Calculated properties

vdW-DF2 gives tetragonal Sc2AgAl in P4/mmm (on the lattice of Sc2CuAl) a N(E) within ~0.2 eV of E_F of 0.753 states/eV per atom and an average Fermi velocity of 2.807 10⁵ m/s.

HSE gives beta-BeO (+2% biaxial strain in the (110) plane, other dimensions held) a calculated smallest direct gap of 8.647 eV. When unstrained BeO (wurtzite, P63mc) is measured, the band gap is 10.6 eV.

r²SCAN gives tetragonal RbNaCdSe2 in I-4m2 an effective mass of electrons of 0.21 m_0.

r²SCAN gives Ag2ZnGeSeS3 in Cm a formation energy from the elements of -0.4 eV atom⁻¹.

r²SCAN predicts that monoclinic GaB3Sb2As2 in Cm (-2% uniaxial strain along [010]) has a total energy per atom referenced to zero strain of 3.897 meV per atom and a σ (uniaxial, tension positive) of -3.372 GPa.

MACE-MPA-0 (machine-learned potential) predicts that orthorhombic Ba2Bi3 in Immm has a lowest zone-center optical phonon frequency (negative if imaginary) of 40.73 1/cm.

AM05 gives YScGe2 in Pm a N(E) within ~0.4 eV of E_F of 0.525 states/eV per atom and a mixing enthalpy with respect to Cmcm ScGe and Cmcm YGe of 27.10 meV per atom.

LDA predicts that tetragonal perovskite KNbO3 (+2% uniaxial strain along [001]) has a total (electronic + ionic) dielectric constant of 357. Experimentally, unstrained KNbO3 (perovskite, Amm2) has a static permittivity of 700 (298 K).

HISS predicts that orthorhombic VRu2 in Immm (on the lattice of VNi2) has a N(E) within ~0.2 eV of E_F of 0.686 states/eV per atom and an average Fermi velocity of 5.759 10⁵ m/s.

rev-vdW-DF2 gives triclinic Hf2SnSTeSe4 in P1 (remark: doubtful: it includes the strain energy of another functional's geometry) a mixing enthalpy with respect to Cm Hf2SnSSe5 and Cm Hf2SnSTe5 of 3.596 meV per atom.

PET-MAD-S 1.6 (machine-learned potential) predicts that tetragonal Fr2AsIBr4 in I4mm has a lowest zone-center optical phonon frequency (negative if imaginary) of 25.05 1/cm.

SCAN0 gives SnPtS4 in P-3m1 (+4.5% uniaxial strain along [1-100]) a calculated smallest direct gap of 2.847 eV.

RPA@r2SCAN gives orthorhombic Na2AgCl3 in Immm a formation energy from the elements of -1.6 eV atom⁻¹.

LDA gives trigonal Zr3S3Se2Te in P3m1 (-2.4% biaxial strain in the (0001) plane, other dimensions held) a calculated energy band gap of 0.0 eV.

LDA gives Y2ScInN4 in P4/mmm (-1.5% biaxial strain in the (001) plane) a total energy per atom referenced to zero strain of 8.063 meV per atom and a mean in-plane normal stress in the tension-positive convention of -6.598 GPa.

SCAN+rVV10 gives cubic TiNb3C4 in Pm-3m (on the lattice of Nb3CrC4) a N(E) within ~0.2 eV of E_F of 0.309 states/eV per atom.